First-principles data

Within r2SCAN+U, Cr8Mo7SbF48 (R-3, no. 148) is found to have a theoretical density of 4.22 g/cm³ and an E_hull (compound itself excluded from the hull) of 13 meV atom⁻¹.

Within r2SCAN+rVV10, a (210)-oriented Be2Sn2AsP3 surface (C2, no. 5) is found to have a surface energy of 1.1 J m-2.

Within the study of doping limits (r2SCAN, against HSE06's band edges), La3BiO6 (I2_13, no. 199) is found to have a p-type doping limit relative to the valence band maximum of 0.72 eV and an n-type doping limit below the CBM of 2.06 eV.

As measured, AgGaSe2 (I-42d) has a formation enthalpy of -239.4 kJ/mol (298 K, EMF). chalcopyrite AgGaSe2 (I-42d) (no spin) was studied in r2SCAN+rVV10, where its formation enthalpy equals -0.5 eV atom⁻¹.

Nd2MgSnO6 (P21/c) was studied in r2SCAN+rVV10, where its theoretical density equals 6.99 g/cm³ and its E_hull (compound itself excluded from the hull) equals -13 meV atom⁻¹.

Within G0W0 from r2SCAN, ZnAlON (Pmc2_1, no. 26) is found to have a calculated G₀W₀ quasiparticle band gap of 4.11 eV.

Ar at an interstitial site in Pt3Si2 (Cmcm, no. 63) was studied in r²SCAN (remark: with the framework broken), where its binding energy for single-Ar insertion equals -5.35 eV.

LaWBO6 (P21) was studied in r²SCAN, where its volume equals 13 Å^3/atom.

Zr12Nb4C15Cl (R3m, no. 160) (nonmagnetic calculation) was studied in r²SCAN, where its formation enthalpy equals -0.9 eV atom⁻¹.

Within r²SCAN, Hf24MnGe15 (Imm2) is found to have a volume of 19 Å^3/atom.

Within r2SCAN+rVV10, Gd3BiO3 (C2/m, no. 12) is found to have a B_0 of 100 GPa.

a (11-21)-oriented SrRh3Ge2 surface (P6/mmm, no. 191) was studied in r2SCAN+rVV10, where its work function equals 4.2 eV.

Hf2NbMn8Al (P3m1, no. 156) was studied in r²SCAN, where its B_0 equals 94 GPa.

a (10-12)-oriented langasite-type La3Ga5SnO14 surface was studied in r²SCAN, where its surface energy equals 1.4 J m-2.

a (010)-oriented Nd2Ir surface (Pnma, no. 62) was studied in r²SCAN, where its surface energy equals 0.9 J m-2.

CuInSeS (I212121) was studied in r²SCAN, where its magnetic moment equals 0.0 μB/atom.

Sr24Hf3ReO32 (Pm-3m, no. 221) was studied in HSEsol, where its calculated electronic band gap equals 2.5 eV.

Co2O3 (R-3c) (no spin) was studied in r²SCAN, where its formation enthalpy equals -1.3 eV atom⁻¹.

ZrNb2Te6 (C2/m, no. 12) was studied in rev-vdW-DF2, where its formation enthalpy equals -0.6 eV atom⁻¹.

Within r2SCAN (on a learned potential's structures, which DFT didn't relax again where its forces were small, with any size correction from that potential's own relaxations), Sr6MnO8 (Fm-3m) (remark: here with no correction for the supercell's size) is found to have a migration energy for vacancy-mediated O diffusion along the most favorable pathway of 0.93 eV.

Sn3GeTe4 (R3m, no. 160) was studied in r2SCANh, where its calculated electronic band gap equals 0.6 eV.

Ag at an interstitial site in Cd3Zn2TeSe4 (Imm2, no. 44) was studied in r2SCAN+rVV10, where its lattice volume expansion due to a single silver interstitial equals 17.5 Å^3.

Experiment gives NiSe2 (Pa-3) a volume of 17.67 Å³/atom (diffraction). Within r²SCAN, marcasite-type NiSe2 (Pnnm, no. 58) is found to have a volume of 19 Å^3/atom.

Within r²SCAN, Pd2SeS (P-4m2, no. 115) is found to have a B_0 of 99 GPa.